Computed values

## monoclinic Zr6N5 (C2/m)
DFT-r2SCAN results
surface energy of the most stable facet and termination: 1.56 J/m²

## cubic Zn3BeSe4 (P-43m)
DFT-HSE06 results
calculated E_gap: 2.93 eV

## monoclinic Pt5Te4 (P21/c), Cu_i defect
DFT-r2SCAN results
single-atom copper binding energy in the host: -0.87 eV
V(host + one Cu atom) − V(host): 9.0 Å3
total magnetic moment of the cell with one extra Cu atom relative to the pristine cell: 0.00 μB

## orthorhombic Ti2SnSi3 (C2221)
DFT-r2SCAN results
ρ_calc: 5.25 g cm⁻³
energy above the lowest-energy combination of other phases: 205 meV atom⁻¹
E_coh per atom: 4.77 eV atom⁻¹
DOS at the Fermi level: 0.35 per eV per atom

## rock-salt lead monotelluride
r²SCAN+rVV10 results
ρ_calc: 8.13 g cm⁻³
energy above the lowest-energy combination of other phases: -228 meV atom⁻¹
E_coh per atom: 3.29 eV atom⁻¹
measured: density 8.2379 g/cm³ (single crystal, 303.2 K), cohesive energy 465 kJ/mol, or 2.41 eV per atom (heats of formation)

## bixbyite scandium sesquioxide
DFT-HSE06 results
calculated minimum direct energy gap: 5.69 eV
measured: band gap 6.0 eV (approximate)

## hexagonal NaHg3(10-10) slab (P63/mmc)
RPBE results
remark: relaxed again to an a axis 7% longer than its try's
adsorption energy of atomic hydrogen at the GGA-RPBE level: 0.69 eV

## hexagonal Hf3Nb2Ga3 (P63/mcm)
r²SCAN, at 300 K with vibrations results
equilibrium volume at 300 K (r2SCAN + phonons): 18.50 Å³/atom
measured: volume 18.30 Å³/atom (diffraction)

## tetragonal Ca4N2S (I41/amd)
DFT-HSE06 results
calculated E_gap: 2.12 eV

## triclinic Au2SnF8 (P-1)
r²SCAN+rVV10 results
bulk modulus K: 35 GPa

## monoclinic Li2Mn2C12O12·2H2O (P21/c)
DFT-r2SCAN results
flatness of the equilibrium crystal habit: 1.092
mean surface energy of the equilibrium morphology: 0.32 J/m²

## monoclinic NiC8O2N6H12S2 (P21/c)
r²SCAN+rVV10 results
ρ_calc: 1.65 g cm⁻³
energy above the lowest-energy combination of other phases: 319 meV atom⁻¹
E_coh per atom: 4.45 eV atom⁻¹

## monoclinic MnFeB (C2/m)
DFT-r2SCAN results
enthalpy of formation: -0.23 eV atom⁻¹

## tetragonal Co2B (dicobalt boride) (I4/mcm)
r²SCAN+rVV10 results
ρ_calc: 8.34 g cm⁻³
energy above the lowest-energy combination of other phases: 7 meV atom⁻¹
E_coh per atom: 5.62 eV atom⁻¹
DOS at the Fermi level: 0.41 per eV per atom
measured: density 8100 kg/m³

## orthorhombic Pb23HgO24 (Amm2)
r²SCAN+rVV10 results
enthalpy of formation: -1.22 eV atom⁻¹

## cubic Ba4Ir6O19 (I23)
DFT-r2SCAN results
net magnetic moment μ: 0.00 μB per atom

## monoclinic BiGa7Se20 (Cm)
rev-vdW-DF2 results
net magnetic moment μ: 0.00 μB per atom

## monoclinic PbCu2O2 (C2/c), Bi_Pb defect
a hydrogen-like model (on r²SCAN's band mass) results
remark: a hydrogen-like estimate
donor ionization energy ΔED from the conduction band edge: 0.02 eV
deepest defect transition level, from the nearer of the VBM and CBM: 0.02 eV

## BaGe7P10 (P1)
DFT-r2SCAN results
atomic volume: 22.2 Å³/atom

## trigonal Ge3TeSe2 (P3m1)
r²SCAN+D4 results
exfoliation energy (E_exf): 36.3 meV/Å^2
exfoliation energy without dispersion correction: 19.94 meV/Å^2

## Sc3Ga5O12 (Ia-3d), Sr on Sc's site
r²SCAN, against HSE06's band edges results
acceptor charge transition level referenced to the VBM: 1.02 eV
deepest defect transition level, from the nearer of the VBM and CBM: 1.02 eV

## tetragonal Hf2TiO6 (P42/mnm)
DFT-HSE06 results
calculated E_gap: 4.35 eV

## monoclinic Ga2Te3 (gallium sesquitelluride) (Cc), (010) surface plane
r²SCAN+rVV10 results
electron affinity (semilocal DFT): 4.08 eV
ionisation potential from a semi-local functional: 4.98 eV

## orthorhombic HfGaGe (Cmcm)
DFT-r2SCAN results
G: 76 GPa
elastic modulus (E): 188 GPa